{"compound": "monoclinic Pb2BiPS6", "space_group": "C2/m", "method": "PBE", "formation energy from the elements [eV/atom]": -0.14}
{"compound": "monoclinic GeSi13", "space_group": "Cm", "method": "Tersoff (force field)", "G_H [GPa]": 52.40, "VRH-averaged elastic modulus E [GPa]": 133.0, "Poisson's ratio ν_H in the Hill approximation": 0.269, "hardness (Vickers, empirical estimate) [GPa]": 7.912, "speed of sound (longitudinal, polycrystalline) [km/s]": 8.036, "speed of sound (shear waves, polycrystal) [km/s]": 4.516}
{"compound": "monoclinic SnGe3Se4", "space_group": "Pm", "system": "+1.12% shear strain between [010] and [001]", "method": "rev-vdW-DF2", "electron effective mass m* [m₀]": 0.23}
{"compound": "cubic germanium(II) sulfide", "space_group": "Fm-3m", "method": "BLYP", "mean atomic volume [Å³/atom]": 21.8, "measured": "GeS (Pnma): volume 20.48 Å³/atom (diffraction)"}
{"compound": "monoclinic Ta2NbAsO10", "space_group": "Pm", "method": "AM05", "DOS near E_F (about ±0.4 eV) [states/eV per atom]": 0.065}
{"compound": "In3BP4", "space_group": "P-43m", "method": "PBEsol", "Poisson's ratio ν_H in the Hill approximation": 0.287, "hardness (Vickers, empirical estimate) [GPa]": 6.164, "speed of sound (longitudinal, polycrystalline) [km/s]": 5.391, "speed of sound (shear waves, polycrystal) [km/s]": 2.948, "Debye characteristic temperature from elastic data [K]": 353.8}
{"compound": "WTeO6", "space_group": "P4/mmm", "method": "r2SCAN", "remark": "doubtful", "DOS near E_F (about ±0.2 eV) [states/eV per atom]": 0.034}
{"compound": "rock-salt ZnO", "space_group": "Fm-3m", "system": "+0.5% biaxial strain in the (001) plane", "method": "PET-MAD-S 1.6+D3(BJ) (machine-learned potential)", "strain-induced change in total energy [meV atom⁻¹]": 0.359, "direction-averaged in-plane stress σ_ip (positive for tension) [GPa]": 1.192}
{"compound": "Zr5C3Si2", "space_group": "R-3m", "system": "at 6 GPa", "method": "r2SCAN", "remark": "doubtful: the average over energy may be far from the value at the Fermi level itself, and can even change the other way", "DOS near E_F (about ±0.2 eV) [states/eV per atom]": 0.300}
{"compound": "antifluorite lithium sulphide", "system": "+2% biaxial strain in the (001) plane", "method": "WC", "computed E_gap [eV]": 3.20}
{"compound": "NiAs-type titanium(II) selenide", "method": "PBE", "theoretical density [g cm⁻³]": 6.111, "mean nearest-neighbor separation [Å]": 2.607, "lattice constant a [Å]": 3.416, "c-axis lattice parameter [Å]": 6.821, "average of the 6 shortest interatomic distances from the Se site [Å]": 2.607, "measured": "a = 3.566, c = 6.232 Å (NiAs type)"}
{"compound": "orthorhombic LuMnCo", "space_group": "Imma", "method": "SevenNet-0 (machine-learned potential)", "remark": "not the ground state; without LO-TO splitting", "top zone-centre optical mode [1/cm]": 210}